Simulation summary

When NbZn3 (Pm-3m) is measured, a = 3.932 Å (Cu3Au type).
Task: estimate the DFT-PBEsol result for L12 NbZn3 (Pm-3m, no. 221).
Answer: lattice constant a 3.878 Å, density 8.227 g/cm³ and mean distance to the nearest neighbour 2.742 Å

Task: estimate the DFT-PBEsol result for SnTiO2Te (Pmm2, no. 25) (at p = 5 GPa).
Answer: lattice constant a 3.811 Å, lattice constant b 4.970 Å, lattice constant c 4.629 Å, density 6.177 g/cm³, mean distance to the nearest neighbour 2.184 Å and mean distance from the Te site to its 2 nearest neighbours 2.737 Å

Task: estimate the PBE+U result for NaMnWO4 (P4_122, no. 91).
Answer: lattice constant a 6.460 Å and lattice constant c 8.802 Å

Task: estimate the DFT-PBE result for HfWVC3 (P-3m1, no. 164) (at p = 5 GPa).
Answer: lattice constant a 3.091 Å, lattice constant c 15.15 Å, density 11.90 g/cm³, mean distance to the nearest neighbour 2.164 Å, shortest distance from C to its first shell of neighbours 2.104 Å and longest distance from C to its first shell of neighbours 2.265 Å

Experimentally, MoSi2 (I4/mmm) has a = 3.208, c = 7.9 Å (C11b (MoSi2 type)) and a density of 6.24 g/cm³ (C11, tetragonal, X-ray).
Q: What does DFT-PBE give for alpha-MoSi2 (I4/mmm)?
A: The lattice constant a is 3.217 Å, the lattice constant c is 7.874 Å, the density is 6.198 g/cm³, the mean distance to the nearest neighbour is 2.605 Å, the shortest distance from Si to its first shell of neighbours is 2.597 Å and the longest distance from Si to its first shell of neighbours is 2.640 Å.

Q: What does DFT-PBEsol give for WGeSi (I4mm, no. 107)?
A: The lattice constant a is 3.252 Å, the lattice constant c is 8.003 Å, the density is 11.16 g/cm³, the mean distance to the nearest neighbour is 2.627 Å, the shortest distance from W to its first shell of neighbours is 2.629 Å and the longest distance from W to its first shell of neighbours is 2.727 Å.

Task: estimate the PBE+U result for K4Mn3ZnF12 (Im-3m, no. 229).
Answer: lattice constant a 8.457 Å

Task: estimate the DFT-PBE result for ordered Mg0.5Zn0.5O (P4/mmm, no. 123) (under biaxial strain of +2% in the (001) plane).
Answer: lattice constant a 3.101 Å, lattice constant c 4.216 Å, density 4.984 g/cm³, mean distance to the nearest neighbour 2.108 Å, shortest distance from Mg to its first shell of neighbours 2.108 Å and longest distance from Mg to its first shell of neighbours 2.193 Å

Task: estimate the DFT-PBEsol result for Cu2MnSn (Ama2) (+1.5% uniaxial strain along [100]) (remark: not the ground state).
Answer: lattice constant a 4.327 Å, lattice constant b 9.416 Å, lattice constant c 5.526 Å, density 8.873 g/cm³, mean distance to the nearest neighbour 2.602 Å and shortest distance from Cu to its first shell of neighbours 2.546 Å

Task: estimate the DFT-PBE result for Ba2Cd2BiAsF2 (P4mm) (+0.5% biaxial strain in the (001) plane).
Answer: lattice constant a 4.599 Å, lattice constant c 9.804 Å, density 6.579 g/cm³, mean distance to the nearest neighbour 2.790 Å, shortest distance from Bi to its first shell of neighbours 3.008 Å and longest distance from Bi to its first shell of neighbours 3.008 Å

As measured, Ga (A11, Cmce) has a = 4.52 Å (293 K, on the paper's own axes). As measured, unstrained Ga (orthorhombic, Cmce) has a density of 5.905 g/cm³.
Q: What does DFT-PBE give for elemental gallium (Ga) (Cmce, no. 64) (under biaxial strain of +2.4% in the (100) plane)?
A: The lattice constant a is 4.505 Å, the lattice constant b is 7.944 Å, the lattice constant c is 4.685 Å, the density is 5.524 g/cm³, the mean distance to the nearest neighbour is 2.576 Å and the shortest distance from Ga to its first shell of neighbours is 2.576 Å.

Task: estimate the DFT-PBE result for CaMnSnO4 (Imma, no. 74) (+1% [100] uniaxial strain).
Answer: lattice constant a 6.523 Å, lattice constant b 6.505 Å, lattice constant c 9.323 Å, density 4.663 g/cm³, mean distance to the nearest neighbour 2.138 Å and shortest distance from Mn to its first shell of neighbours 2.195 Å

Q: What does DFT-r2SCAN give for cubic perovskite potassium tin triiodide?
A: The lattice constant a is 6.217 Å, the density is 3.721 g/cm³, the mean distance to the nearest neighbour is 3.366 Å, the shortest distance from I to its first shell of neighbours is 3.109 Å and the longest distance from I to its first shell of neighbours is 3.109 Å.

Task: estimate the DFT-r2SCAN result for Ba3SrH6N2Se12 (P-6, no. 174) (at p = 2 GPa).
Answer: lattice constant a 8.382 Å, lattice constant c 8.863 Å, density 4.562 g/cm³, mean distance to the nearest neighbour 1.893 Å, shortest distance from Ba to its first shell of neighbours 3.288 Å and longest distance from Ba to its first shell of neighbours 3.741 Å

Q: What does DFT-r2SCAN give for Ta5TiC6 (C2/m, no. 12) (under biaxial strain of -3% in the (001) plane)?
A: The lattice constant a is 15.84 Å, the lattice constant b is 3.055 Å, the lattice constant c is 5.527 Å, the density is 13.42 g/cm³, the mean distance to the nearest neighbour is 2.182 Å and the shortest distance from Ti to its first shell of neighbours is 2.174 Å.

Task: estimate the DFT-PBE result for Y3Co7B2 (P6_3/mmc, no. 194).
Answer: lattice constant a 5.062 Å and lattice constant c 14.14 Å

Q: What does DFT-PBEsol give for In5GaN6 (P3m1) (+3% biaxial strain in the (0001) plane)?
A: The lattice constant a is 3.583 Å, the lattice constant c is 16.58 Å, the density is 6.556 g/cm³, the mean distance to the nearest neighbour is 2.128 Å, the shortest distance from N to its first shell of neighbours is 1.936 Å and the longest distance from N to its first shell of neighbours is 2.188 Å.

Task: estimate the DFT-PBEsol result for GdYTe2 (P-6m2, no. 187) (under biaxial strain of +1.2% in the (11-20) plane).
Answer: lattice constant a 4.087 Å, lattice constant c 8.153 Å, density 7.137 g/cm³, mean distance to the nearest neighbour 3.097 Å, shortest distance from Te to its first shell of neighbours 3.089 Å and longest distance from Te to its first shell of neighbours 3.131 Å

Experiment gives NaNbO2 (P63/mmc) a = 2.955, c = 11.647 Å (diffraction).
Q: What does DFT-PBE give for NaNbO2 (P6_3/mmc, no. 194)?
A: The lattice constant a is 2.977 Å, the lattice constant c is 11.65 Å, the density is 5.494 g/cm³ and the mean distance to the nearest neighbour is 2.207 Å.

Task: estimate the DFT (LDA) result for Nb3Mo3Co7 (R3m, no. 160).
Answer: lattice constant a 4.710 Å, lattice constant c 25.20 Å, density 10.07 g/cm³ and mean distance to the nearest neighbour 2.443 Å

Q: What does DFT-PBE give for Ba2ZrNbO6 (P4/mmm)?
A: The lattice constant a is 4.172 Å, the lattice constant c is 8.362 Å, the density is 6.329 g/cm³, the mean distance to the nearest neighbour is 2.243 Å, the shortest distance from O to its first shell of neighbours is 2.041 Å and the longest distance from O to its first shell of neighbours is 2.140 Å.

Experimentally, NdTe (Fm-3m) has a = 6.282 Å (NaCl type) and a density of 7.4 g/cm³ (cubic, theoretical density).
Q: What does DFT-PBE give for NdTe (Fm-3m)?
A: The lattice constant a is 6.444 Å, the density is 6.746 g/cm³ and the mean distance to the nearest neighbour is 3.222 Å.

Task: estimate the DFT-r2SCAN result for AgAuBr2 (R-3m).
Answer: lattice constant a 4.108 Å, lattice constant c 19.74 Å, density 8.022 g/cm³ and mean distance to the nearest neighbour 2.885 Å

Q: What does DFT-r2SCAN give for PtZnSeTe (P4/mmm, no. 123) (-2.4% [110] uniaxial strain)?
A: The lattice constant a is 3.833 Å, the lattice constant c is 5.463 Å, the density is 9.666 g/cm³, the mean distance to the nearest neighbour is 2.667 Å, the shortest distance from Zn to its first shell of neighbours is 2.667 Å and the longest distance from Zn to its first shell of neighbours is 2.753 Å.

As measured, Ca2FeReO6 (P21/c) has a = 5.402, b = 5.525 Å (powder XRD, on the paper's own axes).
Q: What does PBE+U give for Ca2FeReO6 (P2_1/c, no. 14)?
A: The lattice constant a is 5.461 Å, the lattice constant b is 5.723 Å, the lattice constant c is 9.440 Å and the β of the conventional cell is 125.2 °.

In experiments on unstrained GeBi4Te7 (hexagonal, P-3m1), the density is 7.61 g/cm³. In experiments on unstrained GeBi4Te7 (trigonal, P-3m1), a = 4.356, c = 23.928 Å (XRD).
Q: What does rev-vdW-DF2 give for GeBi4Te7 (P-3m1, no. 164) (+1.2% [11-20] uniaxial strain)?
A: The lattice constant a is 4.394 Å, the lattice constant c is 23.86 Å, the density is 7.445 g/cm³, the mean distance to the nearest neighbour is 3.082 Å, the shortest distance from Te to its first shell of neighbours is 3.023 Å and the longest distance from Te to its first shell of neighbours is 3.282 Å.

In experiments on HfO2 (phase not stated), the density is 10.2 g/cm³.
Q: What does DFT-PBE give for tetragonal hafnium dioxide?
A: The lattice constant a is 3.605 Å, the lattice constant c is 5.229 Å and the density is 10.29 g/cm³.

In experiments on HfPdSn (F-43m), a = 6.299 Å (diffraction).
Task: estimate the DFT (LDA) result for half-Heusler HfPdSn (F-43m).
Answer: lattice constant a 6.239 Å, density 11.04 g/cm³ and mean distance to the nearest neighbour 2.701 Å

Q: What does DFT-PBE give for Y5Fe4Si6 (Immm, no. 71)?
A: The lattice constant a is 4.001 Å, the lattice constant b is 9.723 Å and the lattice constant c is 13.87 Å.

Q: What does DFT-PBEsol give for MnFe2Pd3Ni6 (Pm, no. 6) (+0.75% [001] uniaxial strain)?
A: The lattice constant a is 5.143 Å, the lattice constant b is 3.604 Å, the lattice constant c is 8.157 Å, the density is 9.721 g/cm³, the mean distance to the nearest neighbour is 2.493 Å and the shortest distance from Pd to its first shell of neighbours is 2.501 Å.

Q: What does DFT-r2SCAN give for Co4GeSi3 (P21)?
A: The lattice constant a is 5.275 Å, the lattice constant b is 5.998 Å, the lattice constant c is 5.927 Å, the density is 6.952 g/cm³, the mean distance to the nearest neighbour is 2.274 Å and the β of the conventional cell is 90.01 °.

Experimentally, Cs2PbCl6 (Fm-3m) has a = 10.44 Å (K2PtCl6 type (J1_1)).
Q: What does DFT-PBE give for vacancy-ordered double perovskite caesium hexachloroplumbate(IV)?
A: The lattice constant a is 10.83 Å, the density is 3.587 g/cm³, the mean distance to the nearest neighbour is 2.853 Å, the shortest distance from Cl to its first shell of neighbours is 2.574 Å and the longest distance from Cl to its first shell of neighbours is 2.574 Å.